Computed values

As measured, AlTaO4 (C2/m) has a volume of 11.73 Å³/atom (diffraction). We ran PBE+D3(BJ) on AlTaO4 (P-6m2) and found that its V/N is 11.3 Å^3/atom.
We ran DFT (LDA) on NbCs3O8 (I-42m, tetragonal) (remark: doubtful) and found that its directionally averaged hole effective mass (harmonic mean) is 4.845 m0.
When ordered AlSe0.625S0.375 (Cm, monoclinic) is calculated with HSE06@PBE, the theoretical minimum direct energy gap is 2.149 eV.
When a sheet of ZrTiSeS3O2 (+2% biaxial strain in its plane) is calculated with hybrid DFT (HSE06), the theoretical electronic band gap is 1.80 eV.
When Co3Ir3MoTa (Amm2, orthorhombic) (-0.75% biaxial strain in the (010) plane) is calculated with DFT-PBE, the DOS near E_F (about ±0.2 eV) is 0.707 states/eV per atom.
We ran rSCAN on SnCdS2 (P-6m2, hexagonal) (remark: doubtful: it includes the strain energy of another functional's geometry) and found that its E_f is -0.38 eV/atom.
As measured, Ga2S3 (Cc) has a band gap of 3.2 eV. We ran HSE06@PBE on monoclinic Ga2S3 and found that its theoretical electronic band gap is 2.94 eV.
When ordered Ga0.5In0.5N (P-62m, hexagonal) is calculated with rev-vdW-DF2, the V/N is 17.5 Å^3/atom.